{"compound": "CsPbTlBr6", "space_group": "P312", "system": "(11-20) surface, 11.3 Å film", "method": "PBEsol", "ionization potential [eV]": 6.38}
{"compound": "Ti4CoCu3", "space_group": "I4mm", "system": "(100) surface plane, 10.7 Å thick film", "method": "r2SCAN+rVV10", "work function φ [eV]": 4.36}
{"compound": "NbIrCuAl", "space_group": "F-43m", "method": "PET-OMat-S+D3(BJ) (machine-learned potential)", "heat of formation [eV atom⁻¹]": -0.46}
{"compound": "Y5Ge3", "space_group": "P63/mcm", "method": "PBEsol", "density of states N(E) averaged over approximately E_F ± 0.4 eV [states/eV per atom]": 0.643}
{"compound": "Np2Rh2In", "space_group": "P4/mbm", "method": "PBEsol+SOC", "total magnetic moment per atom [Bohr magnetons per atom]": 1.11}
{"compound": "Au3AgSn3", "space_group": "R-3", "system": "(10-11) surface plane, 12.9 Å thick film", "method": "PBEsol", "density of states N(E) averaged over approximately E_F ± 0.2 eV [states/eV per atom]": 0.426}
{"compound": "Hf2VSnSe8", "space_group": "P2/m", "system": "nanosheet, N = 2 layers", "method": "GAM", "remark": "not the ground state", "total magnetic moment per atom [Bohr magnetons per atom]": 0.00}
{"compound": "RuB2", "system": "(110) film, about 7 Å thick", "method": "PBEsol", "a [angstrom]": 4.025, "lattice parameter b [angstrom]": 5.436, "mean nearest-neighbour distance [angstrom]": 1.882, "z_max − z_min of the atomic positions [angstrom]": 5.526}
{"compound": "MgScRhZn", "space_group": "F-43m", "system": "Pt substituting for Rh, 1/8 substitution", "method": "MACE-MPA-0 (machine-learned potential)", "substitutional energy [eV]": -0.88}
{"compound": "HfPdSi", "space_group": "P2_1/m", "system": "neutral Pd vacancy (next to 5 Hf, 3 Pd and 4 Si), relative to the pure elements, supercell of 36 atoms", "method": "HSE06", "remark": "doubtful: it includes the strain energy of another functional's geometry", "E_form [eV]": 2.95}
{"compound": "CrAlF6", "space_group": "R-3", "system": "(11-20) surface plane, 12.4 Å thick film", "method": "PBEsol", "E_vac − E_CBM [eV]": 6.47}
{"compound": "RuAl2", "space_group": "Fddd", "system": "Se substituting for Ru, 1/8 substitution", "method": "PET-OMat-S (machine-learned potential)", "substitutional energy [eV]": 4.01}
{"compound": "Ti2Se3", "space_group": "P-31c", "system": "neutral Ti vacancy (site 2 of 3), supercell size: 40 atoms", "method": "r2SCAN", "density of states N(E) averaged over approximately E_F ± 0.4 eV [states/eV per atom]": 0.622}
{"compound": "SrLa2Ag2Al7", "space_group": "C2/m", "system": "Pb substituting for Ag, 1 in 6", "method": "SG4", "remark": "doubtful: it includes the strain energy of another functional's geometry", "substitutional energy [eV]": 0.84}
{"compound": "AgZn2Ga", "space_group": "P4/mmm", "method": "LDA", "remark": "doubtful: it includes the strain energy of another functional's geometry", "heat of formation [eV atom⁻¹]": 0.01}
{"compound": "CsHgFCl2", "space_group": "P21/m", "method": "MS-B86bl", "remark": "doubtful", "direction-averaged hole mass m_h (harmonic mean) [m₀]": 2.526}
{"compound": "TiHfCN", "space_group": "P4/mmm", "system": "(110) surface plane, 6.6 Å thick film", "method": "BLYP", "density of states N(E) averaged over approximately E_F ± 0.2 eV [states/eV per atom]": 0.316}
{"compound": "LiMnF4", "space_group": "P2_1/c", "system": "(001) surface plane, 13.1 Å thick film", "method": "LDA+U", "remark": "doubtful: it includes the strain energy of another functional's geometry", "surface energy [J m⁻²]": 0.61}
{"compound": "ZnCdGe2O6", "space_group": "R3", "method": "SevenNet-l3i5+D3(BJ) (machine-learned potential)", "bulk modulus K [GPa]": 184}
{"compound": "TaW2S6", "space_group": "Cm", "method": "r2SCAN+D3(BJ)", "volume [A^3/atom]": 18.3}
{"compound": "Ti3Zn2Ga", "space_group": "P4/mmm", "system": "(110) surface plane, 7.9 Å thick film", "method": "r2SCAN+D3(BJ)+SOC", "work function φ [eV]": 4.04}
{"compound": "MgZnTe2", "space_group": "Pmn2_1", "method": "PET-MAD-S 1.6 (machine-learned potential)", "G_VRH [GPa]": 17.25, "E_VRH [GPa]": 45.28, "ν_VRH": 0.312, "longitudinal sound velocity v_l (polycrystalline) [km s⁻¹]": 3.701, "S-wave velocity of the polycrystalline material [km s⁻¹]": 1.933, "θ_D from the mean sound velocity [K]": 204.9}
{"compound": "BaSrSi", "space_group": "Pnma", "system": "(100) surface plane, 16.8 Å thick film", "method": "HISS+SOC", "ionization potential [eV]": 1.97}
{"compound": "CaMg6Cu6", "space_group": "C2/m", "system": "neutral Cu vacancy (site 2 of 2), relative to the pure elements, supercell of 26 atoms", "method": "r2SCAN+D3(BJ)", "remark": "doubtful: it includes the strain energy of another functional's geometry", "E_form [eV]": 1.33}
{"compound": "MgTl2Cl4", "space_group": "C2/m", "system": "(110) surface, 10.8 Å film", "method": "PBEsol", "surface energy [J m⁻²]": 0.18}
{"compound": "K2CN2", "space_group": "C2/m", "system": "(100) surface plane, 10.9 Å thick film", "method": "r2SCAN", "E_vac − E_CBM [eV]": 0.83}
{"compound": "C11b Cr2Al", "method": "optB88-vdW", "density of states N(E) averaged over approximately E_F ± 0.4 eV [states/eV per atom]": 0.788}
{"compound": "Sn2LaBi3Pb2O12", "space_group": "R3", "method": "PBEsol", "effective mass of electrons [m₀]": 1.11}
{"compound": "L12 TiPt3", "space_group": "Pm-3m", "method": "PBEsol", "volume [A^3/atom]": 14.8, "measured": "volume = 14.80 Å³/atom (diffraction)"}
{"compound": "MgAgP", "space_group": "F-43m", "system": "(110) surface plane, 4.3 Å thick film", "method": "PBEsol", "ionization potential [eV]": 3.97}
{"compound": "Zr2Sn", "space_group": "Pnma", "system": "neutral native Zr interstitial, 24-atom supercell, Zr-rich conditions", "method": "HSE06", "remark": "doubtful: it includes the strain energy of another functional's geometry", "E_form [eV]": 4.67}
{"compound": "Sr6GeN2", "space_group": "C2/m", "system": "(110) surface plane, 9.5 Å thick film", "method": "PBEsol", "density of states N(E) averaged over approximately E_F ± 0.2 eV [states/eV per atom]": 0.617}